Computed values

ScPd4Ga2Al in R-3m, no. 166
functional: PET-OMat-S (machine-learned potential)
volume: 15.6 Å3/atom

CuAuAg7 in P312
functional: r2SCAN
volume: 16.7 Å3/atom

AlSe in R-3m, no. 166
functional: rVV10
remark: doubtful: it relaxed to a cell whose proportions differ from the given one's by over 8%
volume: 25.8 Å3/atom

Zr2TaAu2 in I4/mmm, no. 139
functional: r2SCAN
volume: 19.5 Å3/atom

Ca2Zn3Al in Cm, no. 8
functional: r2SCAN
volume: 21.1 Å3/atom

SnTaO3 in C2, no. 5
functional: MACE-MPA-0 (machine-learned potential)
volume: 17.7 Å3/atom
observed: SnTaO3 (Pm-3m): volume = 11.68 Å³/atom (diffraction)

ThCr2Si2-type BaRu2As2
functional: PBEsol
volume: 20.8 Å3/atom

Ti3V2N4 in C2/m, no. 12
functional: PET-OMat-S (machine-learned potential)
volume: 10.2 Å3/atom

TaSe2 in C2/m, no. 12
functional: r²SCAN+D3(BJ)
volume: 22.0 Å3/atom
observed: TaSe2 (P63/mmc): volume = 21.75 Å³/atom (diffraction)

Ag2CuIn4 in C2/m, no. 12
functional: r2SCAN
volume: 21.1 Å3/atom

TiNbSi4 in F222, no. 22
functional: PBEsol
volume: 14.1 Å3/atom

ZnSiAs2 in Ama2, no. 40
functional: PBEsol
volume: 21.5 Å3/atom

NiV2S4 in C2/m, no. 12
functional: SevenNet-l3i5 (machine-learned potential)
volume: 14.8 Å3/atom

W3Pt in Pm-3n, no. 223
functional: PBEsol
volume: 15.5 Å3/atom

Zr2Sn in I4/mcm
functional: PBEsol
volume: 22.2 Å3/atom

FrCs2NbO4 in I-42m, no. 121
functional: HSE06
volume: 26.7 Å3/atom

Ga12Te3Se3S4 in P2/m, no. 10
functional: PBEsol
volume: 20.5 Å3/atom

In5GaP2Sb4 in Cm, no. 8
functional: PBEsol
volume: 30.3 Å3/atom

Pb4Ti2ZrSnO12 in Fmm2, no. 42
functional: SevenNet-0 (machine-learned potential)
volume: 14.0 Å3/atom

Al2Se5 in C2/m, no. 12
functional: rVV10
volume: 25.7 Å3/atom

Y3AgZn2 in P4/mmm, no. 123
functional: LDA
volume: 21.3 Å3/atom

Y6AlSb2 in P-62m
functional: PET-OMAD-S (machine-learned potential)
volume: 27.2 Å3/atom

CuAl2-type FeSn2
functional: SevenNet-l3i5 (machine-learned potential)
remark: not the ground state
volume: 19.1 Å3/atom
observed: volume = 18.97 Å³/atom (diffraction)

YAu in P21/m, no. 11
functional: SCAN+rVV10
volume: 23.2 Å3/atom
observed: YAu (Pm-3m): volume = 22.54 Å³/atom (diffraction)

HfNb2Ga2 in P4/mbm, no. 127
functional: r2SCAN
volume: 17.4 Å3/atom

Ba2SrSnO in P4/mmm, no. 123
functional: PBEsol
volume: 30.1 Å3/atom

Al2InGaSe2S2 in Cm, no. 8
functional: r²SCAN+D3(BJ)
volume: 24.4 Å3/atom

Al4N2PAs in P3m1, no. 156
functional: PBEsol
volume: 15.4 Å3/atom

Ba2Ag6In in P-3m1, no. 164
functional: PET-MAD-S 1.6 (machine-learned potential)
volume: 25.0 Å3/atom

TiVS4 in I41md, no. 109
functional: PBEsol
volume: 17.8 Å3/atom

HfTi3W4As8 in Cm, no. 8
functional: PBEsol
volume: 16.6 Å3/atom

KAsF6 in R-3m, no. 166
functional: PET-MAD-S 1.6 (machine-learned potential)
volume: 13.9 Å3/atom
observed: volume = 14.11 Å³/atom (diffraction)